{"compound": "Li-Pb compound Li3Pb", "space_group": "Fm-3m", "method": "r2SCAN", "energy of formation [eV per atom]": -0.4}
{"compound": "M'-LuTaO4", "space_group": "P2/c", "method": "r2SCAN", "net moment [μB per atom]": 0.0}
{"compound": "Sb2Se2S", "space_group": "P21/m", "measured": "Sb2Se2S (alloy, Pnma): band gap 1.25 eV (nanostructure, optical absorption)", "method": "HSE06", "calculated band gap [eV]": 1.2}
{"compound": "Ca1 Ge1 P2 S6", "space_group": "R3", "method": "HSE06", "calculated band gap [eV]": 2.4}